compound & space group & system & theory & result & observed \\
\hline
ordered Hg0.25Zn0.75Te & Pmn21, orthorhombic & at a temperature of 300 K & r²SCAN+rVV10 & lattice thermal conductivity (κ_l) along [100] 2.5 W/mK; b-axis lattice thermal conductivity 2.1 W/mK; c-axis phonon thermal conductivity k_ph 2.7 W/mK & - \\
BCaLuO4 & Pnma, orthorhombic & at a temperature of 300 K & r2SCAN & lattice thermal conductivity (κ_l) along [100] 1.7 W/mK; b-axis lattice thermal conductivity 4.3 W/mK; c-axis phonon thermal conductivity k_ph 2.7 W/mK & - \\
CuO3Sr2 & Immm, orthorhombic & at a temperature of 300 K & r2SCAN & lattice thermal conductivity (κ_l) along [100] 7.5 W/mK; b-axis lattice thermal conductivity 10 W/mK; c-axis phonon thermal conductivity k_ph 8.8 W/mK & - \\
FeOF & Pnma & at 600 K & r²SCAN+U & lattice thermal conductivity (κ_l) along [100] 2.7 W/mK; b-axis lattice thermal conductivity 5.5 W/mK; c-axis phonon thermal conductivity k_ph 3.2 W/mK & - \\
tetragonal BiClO & - & at a temperature of 300 K & r²SCAN+rVV10 & phonon thermal conductivity (κ_ph) 4.0 W/mK; lattice thermal conductivity κ_pure of isotopically pure material 4.0 W/mK; lattice thermal conductivity at a grain size of 100 nm 3.2 W/mK; phonon thermal diffusivity D_ph 2.0 mm²/s; constant-volume heat capacity 1.99 MJ/(m³ K); anharmonic linewidth/frequency (heat-capacity-weighted, %) 3.0 & thermal conductivity = 1.2 W/(m K) (polycrystal, in the basal plane, 295 K) \\
GaPSSe3 & P1, triclinic & at a temperature of 300 K & r²SCAN+rVV10 & lattice thermal conductivity (κ_l) along [100] 3.8 W/mK; b-axis lattice thermal conductivity 3.8 W/mK; c-axis phonon thermal conductivity k_ph 4.7 W/mK & - \\
As4Ba3Si2 & C2/c, monoclinic & at a temperature of 300 K & r²SCAN+rVV10 & phonon thermal conductivity (κ_ph) 1.4 W/mK; lattice thermal conductivity κ_pure of isotopically pure material 1.4 W/mK; lattice thermal conductivity at a grain size of 100 nm 1.0 W/mK; phonon thermal diffusivity D_ph 1.1 mm²/s; constant-volume heat capacity 1.28 MJ/(m³ K); anharmonic linewidth/frequency (heat-capacity-weighted, %) 1.7 & - \\
La2B4O9 & P-1 & at 600 K & r2SCAN & phonon thermal conductivity (κ_ph) 3.1 W/mK; lattice thermal conductivity κ_pure of isotopically pure material 3.1 W/mK; lattice thermal conductivity at a grain size of 100 nm 2.4 W/mK; phonon thermal diffusivity D_ph 0.92 mm²/s; constant-volume heat capacity 3.34 MJ/(m³ K); anharmonic linewidth/frequency (heat-capacity-weighted, %) 2.7 & - \\